compound	space group	system	measured	theory	formation energy [eV/atom]
CCoLu	P4<sub>2</sub>/mmc	-	-	PBEsol	-0.38
barium monoaluminate (BaAl<sub>2</sub>O<sub>4</sub>)	Pmmn	-	BaAl2O4 (P63): formation enthalpy = -2324 kJ/mol (298 K, Kubaschewski's thermochemical tables)	r2SCAN	-3.19
MoSi	P213	-	-	r2SCAN	-0.32
GaMn<sub>2</sub>Na<sub>2</sub>Te<sub>5</sub>	C2	-	-	r2SCAN	-0.64
Re3B	R-3c	-	-	r2SCAN	0.01
Be<sub>2</sub>S<sub>3</sub>Zn	Cc	-	-	r2SCAN+rVV10	-1.14
Cr<sub>2</sub>InMo<sub>5</sub>O<sub>12</sub>	R3	-	-	r2SCAN+U	-2.02
MoSe	C2/m	-	Mo6Se6 (phase not stated): formation enthalpy = -478.4 kJ/mol, or -0.4132 eV/atom (298 K, fluorine combustion calorimetry)	r2SCAN+rVV10	-0.51
AuCr<sub>2</sub>O<sub>4</sub>Sb	C2/m	-	-	r2SCAN+U+rVV10	-1.57
ordered Mg<sub>0.5</sub>Cd<sub>0.5</sub>Se	I-42d	-	-	r2SCAN+rVV10	-1.09
Ag<sub>6</sub>BaV	P2<sub>1</sub>/m	-	-	r2SCAN	-0.06
Y5P4	I4/m	-	-	HSE06	-1.64
La2PtO5	I4/mcm	-	-	r2SCAN	-2.44
HfMo2O8	C2/c	-	-	r2SCAN+rVV10	-2.53
AlH<sub>4</sub>NNa<sub>4</sub>	P3m1	-	-	r2SCAN+rVV10	-0.50
Co<sub>2</sub>Ni<sub>4</sub>Si<sub>3</sub>	Pnma	-	-	r2SCAN	-0.45
Pt3AlO2	P-3m1	-	-	r2SCAN	-1.42
SnW2Se6	C2/m	-	-	r2SCAN+rVV10	-0.45
IrSbTe<sub>4</sub>	P-3m1	-	-	r2SCAN+rVV10	-0.10
Cu<sub>2</sub>SnTaTe<sub>5</sub>	P2/c	-	-	r2SCAN+rVV10	-0.24
Mo<sub>3</sub>NiTe<sub>3</sub>	C2/m	-	-	r2SCAN+rVV10	-0.13
La<sub>2</sub>S<sub>5</sub>Zn<sub>2</sub>	Pbam	ISPIN = 1	-	r2SCAN+rVV10	-1.79
AuF<sub>7</sub>SnSr	P-1	-	-	r2SCAN	-2.79
BaCo<sub>3</sub>Sc	P3m1	-	-	r2SCAN	-0.12